Calculated properties

Cs3Bi2Cl9 (P321) by HISS → calculated widest gap near the Fermi level 4.364 eV, calculated gap between filled and empty levels 4.364 eV; vs experimental value: Cs3Bi2Cl9 (Pnma): optical gap = 3.28 eV (the energy of the exciton peak, at room temperature, by spectroscopic ellipsometry, on a single crystal)
Ga2Te5 (I4/m), Mg substituting for Te (4-fold site), 1 in 40 by revM11 → calculated widest gap near the Fermi level 5.524 eV, calculated gap between filled and empty levels 5.524 eV; vs experimental value: Ga2Te5 (I4/m): smallest direct gap = 1.36 eV (film, optical absorption corrected for scattering)
α-silver aluminate by r2SCAN+D4 → calculated widest gap near the Fermi level 1.887 eV, calculated gap between filled and empty levels 1.887 eV; vs experimental value: band gap = 3.2 eV (3-layer polytype, powder, diffuse reflectance)
Hf1 O6 Pb2 Ti1 (#2), S_O (site 6 of 6), 1 out of 24 by CAM-B3LYP → calculated widest gap near the Fermi level 6.809 eV, calculated gap between filled and empty levels 6.809 eV
K3YCl6 (R-3) by hybrid DFT (HSE06) → calculated widest gap near the Fermi level 6.684 eV, calculated gap between filled and empty levels 6.684 eV
NaLuPd6O8 (Pm-3), neutral Pd vacancy, 32-atom cell by hybrid DFT (HSE06) → calculated widest gap near the Fermi level 0.687 eV, calculated gap between filled and empty levels 0.000 eV
Nb1 O5 V1 (#62), Ta_V, 1 out of 4 by r2SCAN+D3(BJ)-ATM → calculated widest gap near the Fermi level 2.453 eV, calculated gap between filled and empty levels 2.453 eV
O7 Rb2 Se2 (#15), P_O (site 1 of 4), 1 out of 28 by hybrid DFT (HSE06) → calculated widest gap near the Fermi level 2.729 eV, calculated gap between filled and empty levels 2.729 eV, net spin moment of the cell 1 μB, largest spin moment on one atom 0.531 μB
reidite (ZrSiO4) (I41/a) by DSH → calculated widest gap near the Fermi level 7.360 eV, calculated gap between filled and empty levels 7.360 eV; vs experimental value: ZrSiO4 (amorphous): band gap = 6.0 eV
In3 N6 Sc2 Y1 (#123) by hybrid DFT (HSE06) → calculated widest gap near the Fermi level 1.369 eV, calculated gap between filled and empty levels 1.369 eV
As1 Bi1 Li2 Mg2 (#115), Sn_Bi, 12.5% Sn-doped by r2SCAN+D3(BJ) → calculated widest gap near the Fermi level 0.815 eV, calculated gap between filled and empty levels 0.000 eV
dreyerite (bismuth vanadate), Co_Bi, 25% Co-doped by hybrid DFT (HSE06) → calculated widest gap near the Fermi level 2.388 eV, calculated gap between filled and empty levels 2.388 eV, net spin moment of the cell 4 μB, largest spin moment on one atom 3.026 μB
Cs3 Rb1 S2 (#115), V_S×, supercell size: 24 atoms by hybrid DFT (HSE06) → calculated widest gap near the Fermi level 1.724 eV, calculated gap between filled and empty levels 0.972 eV
Tl2PbZrS4 (C2/c), neutral Zr-on-Pb antisite, 32-atom cell by hybrid DFT (HSE06) (remark: doubtful: the moment doesn't fit the electron count, so bands are partly filled on this k-mesh) → calculated widest gap near the Fermi level 0.760 eV, calculated gap between filled and empty levels 0.000 eV, net spin moment of the cell 1.5 μB, largest spin moment on one atom 0.499 μB
Rb3AuI2 (I4/mmm), neutral Rb vacancy (next to 4 Au and 2 I), 30-atom cell by PBEsol+D3(BJ) → calculated widest gap near the Fermi level 1.891 eV, calculated gap between filled and empty levels 0.000 eV
Al4 As3 P1 (#160), P_As× (site 1 of 3), supercell size: 32 atoms by HSE06@PBE → calculated widest gap near the Fermi level 2.041 eV, calculated gap between filled and empty levels 2.041 eV
Cd3ZnSn2O8 (Pm), neutral Zn-on-Sn antisite (site 2 of 2), 28-atom cell by DFT (r2SCAN) → calculated widest gap near the Fermi level 0.867 eV, calculated gap between filled and empty levels 0.000 eV
InGa3Se4 (Pmm2) by HSEsol → calculated widest gap near the Fermi level 1.055 eV, calculated gap between filled and empty levels 1.055 eV
Cu2 O2 Sr1 (#141), Cd_Cu, 25% Cd-doped by hybrid DFT (HSE06) → calculated widest gap near the Fermi level 1.167 eV, calculated gap between filled and empty levels 0.000 eV; vs experimental value: undoped Cu2 O2 Sr1 (I41/amd): band gap = 3.3 eV (298 K)
InTe, neutral In vacancy in a sheet, 36-atom cell by hybrid DFT (HSE06) → calculated widest gap near the Fermi level 1.240 eV, net spin moment of the cell 1 μB, largest spin moment on one atom 0.081 μB
Fe1 La2 Li1 O6 (#148), vanadium substituting for iron, 1 out of 4 by hybrid DFT (HSE06) (remark: not the ground state) → calculated widest gap near the Fermi level 2.565 eV, calculated gap between filled and empty levels 2.565 eV, net spin moment of the cell 9 μB, largest spin moment on one atom 2.742 μB
Se4 Sn1 Zn2 (#111), Zn_Sn×, supercell size: 28 atoms by mBJ → calculated widest gap near the Fermi level 1.344 eV, calculated gap between filled and empty levels 0.000 eV
Al4 B1 Ga3 N8 (#8), Pb_Ga (site 2 of 2), 1 out of 12 by hybrid DFT (HSE06) → calculated widest gap near the Fermi level 2.263 eV, calculated gap between filled and empty levels 1.017 eV, net spin moment of the cell 1 μB, largest spin moment on one atom 0.222 μB
chalcopyrite-ordered Ga2AsSb by hybrid DFT (HSE06) → calculated widest gap near the Fermi level 0.940 eV, calculated gap between filled and empty levels 0.940 eV; vs experimental value: GaAs0.5Sb0.5 (alloy, F-43m): band gap = 0.81 eV
Ga3Al3B2P8 (R3m) by hybrid DFT (HSE06) → calculated widest gap near the Fermi level 1.526 eV, calculated gap between filled and empty levels 1.526 eV
rutile tin dioxide by DSH → calculated widest gap near the Fermi level 4.125 eV, calculated gap between filled and empty levels 4.125 eV; vs experimental value: band gap = 3.6 eV (bulk)
Ca1 Cs1 P1 (#129) by hybrid DFT (HSE06) → calculated widest gap near the Fermi level 2.388 eV, calculated gap between filled and empty levels 2.388 eV
Ga2 Se2 Sr1 Te2 (#66), Sr_Te×, supercell size: 28 atoms by HISS (remark: doubtful) → calculated widest gap near the Fermi level 0.733 eV
Cs3 Cu1 F6 (#2), V_Cs× (8-fold site), supercell size: 30 atoms by DD-r2SCANH → calculated widest gap near the Fermi level 2.838 eV, calculated gap between filled and empty levels 1.974 eV, net spin moment of the cell 5 μB, largest spin moment on one atom 1.440 μB
WMo2S6 (Cm) by HSE06+D3(BJ) → calculated widest gap near the Fermi level 1.361 eV, calculated gap between filled and empty levels 1.361 eV
As1 Sb1 Sn1 Sr2 (#2) by MS1 → calculated widest gap near the Fermi level 0.381 eV, calculated gap between filled and empty levels 0.381 eV
Ba3 O9 Y4 (#146), Au_Y (site 4 of 4), 25% Au-doped by hybrid DFT (HSE06) (remark: doubtful) → calculated widest gap near the Fermi level 2.204 eV; vs experimental value: undoped Ba3 O9 Y4 (R3): band gap = 5.59 eV (powder, diffuse reflectance)